{"formula": "Zr3Pt3Sb4", "sg": "I-43d", "case": "compare: mixture", "xc": "DFT (PBEsol)", "V_PBEsol [Å³ per atom]": 20.55, "formation energy calculated with the PBEsol functional [eV/atom]": -0.850}
{"formula": "TaAu2", "sg": "I4/mmm", "case": "compare: mixture", "xc": "DFT (PBEsol)", "V_PBEsol [Å³ per atom]": 17.01, "formation energy calculated with the PBEsol functional [eV/atom]": -0.121}
{"formula": "rock-salt HfN", "sg": "Fm-3m", "case": "compare: structure", "xc": "DFT (PBEsol)", "V_PBEsol [Å³ per atom]": 11.40, "formation energy calculated with the PBEsol functional [eV/atom]": -1.875, "measured": "volume = 11.53 Å³/atom (diffraction), formation enthalpy = -369.2 kJ/mol, or -1.9132 eV/atom (298.15 K)"}
{"formula": "NiZr8As4Te8", "sg": "R-3m", "case": "compare: mixture", "xc": "DFT (PBEsol)", "V_PBEsol [Å³ per atom]": 23.38, "formation energy calculated with the PBEsol functional [eV/atom]": -0.993, "largest atomic magnetic moment calculated with the PBEsol functional [Bohr magnetons]": 0.00}
{"formula": "Hf4Pd7Zn4", "sg": "P-43m", "case": "compare: mixture", "xc": "DFT (PBEsol)", "V_PBEsol [Å³ per atom]": 16.37, "formation energy calculated with the PBEsol functional [eV/atom]": -0.585}
{"formula": "NbZnAl2", "sg": "P4/mmm", "case": "compare: mixture", "xc": "DFT (PBEsol)", "V_PBEsol [Å³ per atom]": 15.14, "formation energy calculated with the PBEsol functional [eV/atom]": -0.293}
{"formula": "K2HgSnS4", "sg": "I-42m", "case": "compare: mixture", "xc": "DFT (PBEsol)", "V_PBEsol [Å³ per atom]": 25.06, "formation energy calculated with the PBEsol functional [eV/atom]": -0.751}
{"formula": "hcp Al", "case": "compare: elements", "xc": "DFT (PBEsol)", "V_PBEsol [Å³ per atom]": 16.32, "formation energy calculated with the PBEsol functional [eV/atom]": 0.032, "measured": "Al (Fm-3m): volume = 16.41 Å³/atom (diffraction)"}
{"formula": "CsCu5AuP2", "sg": "P4/mmm", "case": "compare: mixture", "xc": "DFT (PBEsol)", "V_PBEsol [Å³ per atom]": 18.18, "formation energy calculated with the PBEsol functional [eV/atom]": -0.178}
{"formula": "LiRh3Ga2", "sg": "P-3m1", "case": "compare: mixture", "xc": "DFT (PBEsol)", "V_PBEsol [Å³ per atom]": 12.88, "formation energy calculated with the PBEsol functional [eV/atom]": -0.647}
{"formula": "Sc2NiGe6", "sg": "Cmmm", "case": "compare: mixture", "xc": "DFT (PBEsol)", "V_PBEsol [Å³ per atom]": 16.86, "formation energy calculated with the PBEsol functional [eV/atom]": -0.526}
{"formula": "AlB2", "sg": "P6/mmm", "case": "compare: mixture", "xc": "DFT (PBEsol)", "V_PBEsol [Å³ per atom]": 8.47, "formation energy calculated with the PBEsol functional [eV/atom]": -0.069, "measured": "formation enthalpy = -67 kJ/mol (hexagonal)"}